First-principles data

r²SCANh predicts that Sr$_{16}$Bi$_{2}$Zr$_{3}$Ti$_{11}$O$_{48}$ (space group P1, No. 1) has a theoretical band gap of 2.43 eV.
DFT-PBEsol predicts that LaNiRu (space group Imma, No. 74) has a ρ of 9.73 g cm⁻³, a signed distance to the hull of all other phases (positive above) of -10 meV atom⁻¹ and a DOS(E$_{F}$) of 0.79 per eV per atom.
DFT (r2SCAN) predicts that the (1 1 6) face of Pd$_{7}$GaAs$_{2}$ (space group I4/mmm, No. 139) has a workfunction of 4.82 eV.
DFT (r2SCAN) gives the (10$\bar{1}$0) face of Er$_{6}$RuPd$_{2}$ (space group P$\bar{6}$2m, No. 189) a specific surface energy of 1.03 J/m^2.
hybrid DFT (HSE06) gives PbMg(BO$_{3}$)$_{2}$ (space group R$\bar{3}$, No. 148) a theoretical E$_{g}$^dir of 3.84 eV and a theoretical energy gap including spin-orbit interaction of 3.60 eV.
G0W0 with the Bethe-Salpeter equation (from r²SCAN) predicts that MgSb2O6 (space group P42/mnm) has a theoretical E$_{g}$^opt (G0W0+BSE) of 3.70 eV, a lowest direct excitonic transition energy from G₀W₀ and the Bethe–Salpeter equation of 3.70 eV and a theoretical excitonic binding energy entering the optical bandgap of 0.29 eV. As measured, it has an optical gap of 4.05 eV (the middle of three measurements from 3.86 to 4.3 eV, at an unstated temperature).
DFT (r2SCAN) predicts that Zn$_{2}$SnS$_{4}$ (space group I$\bar{4}$, No. 82) has a theoretical band gap of 1.94 eV.
PBE0 gives NaMn$_{2}$FeO$_{6}$ (space group C2/m, No. 12) a magnetic moment of 0.10 μB per atom.
DFT (r2SCAN) predicts that Nd$_{2}$Ni$_{12}$As$_{7}$ (space group P$\bar{6}$, No. 174) has an atomic volume of 13.9 Å³ per atom.
DFT (r2SCAN) predicts that Bi3RuNb12O36 (space group Pm) (remark: the magnetic order is undecided) has a maximum local magnetic moment of 3.36 μB, a magnetization of 0.09 T and a FM stabilisation energy against the most favourable competing order of 0.0 meV per magnetic atom.
r²SCAN+rVV10 gives YB$_{3}$O$_{6}$ (space group C2/c, No. 15) an E$_{form}$ of -2.93 eV/atom.
DFT (r2SCAN) predicts that Co$_{2}$Al$_{3}$ (space group P$\bar{3}$m1, No. 164) (remark: the magnetic order is undecided) has a magnetic moment of 0.21 μB per atom.